Simulation summary

PET-OMAD-S (machine-learned potential) predicts that Mg2Zn3CdSe4Te2 [Cm] has a V/N of 26.5 Å³ per atom.

evGW0@r²SCAN predicts that GaAl₂As₂Sb [Cm, monoclinic] has a computed energy band gap of 1.80 eV.

SevenNet-l3i5 (machine-learned potential) gives Sr₂Mn₂OSe₂F₂ [I4/mmm, tetragonal] a K0 of 64 GPa.

r²SCAN+D3(BJ) gives ZrHf₂S₂Se₄ [P3m1, trigonal] a CBM effective mass of 0.63 mₑ.

LDA gives Zr₂AuB₂ [Cmmm, orthorhombic] (constrained to the Ti₂AuB₂ lattice) a computed energy band gap of 0.00 eV.

r2SCAN gives MgCdSi₂P₄ [I4̄, tetragonal] (+1.2% biaxial strain parallel to (001)) a V/N of 21.2 Å³ per atom.

HSE06 predicts that LaAgOSe [P4/nmm, tetragonal] (-2% uniaxial strain parallel to [001]) (remark: without LO-TO splitting) has a highest Γ-point phonon frequency of 438 cm^-1.

HSE06 gives Cu2CdHfSe2Te2 [Fmm2] (+1% biaxial strain in the (001) plane) a computed minimum direct band gap of 1.705 eV.

PBEsol predicts that In₃B₂AsSb₄ [R3m, rhombohedral] has a density of states N(E) averaged over approximately EF ± 0.2 eV of 0.148 states/eV per atom, a modulus of rigidity (Hill average) of 25.37 GPa, a Young's modulus (Voigt–Reuss–Hill average) of 66.13 GPa, a C11 of 84.07 GPa, a C12 of 33.86 GPa and a C13 of 38.28 GPa.

r2SCAN gives Pb₂Fe₂OS₂F₂ [I4/mmm, tetragonal] a D_calc of 7.213 g/cm³, a mean NN distance of 2.365 Å, an a of 3.993 Å, a unit-cell parameter c of 18.60 Å and a mean bond length between the Pb site and its 4 nearest neighbours of 2.518 Å.

r2SCAN predicts that Ca₂SrMg [Cmmm, orthorhombic] has a density of states N(E) averaged over approximately EF ± 0.4 eV of 1.017 states/eV per atom and a highest Gamma-point phonon wavenumber of the calculated cell of 192.2 cm^-1.

Experiment gives InTaO4 (P2/c) a volume of 11.98 Å³/atom (diffraction). r2SCAN gives wolframite InTaO4 [P2/c] a V/N of 12.2 Å³ per atom.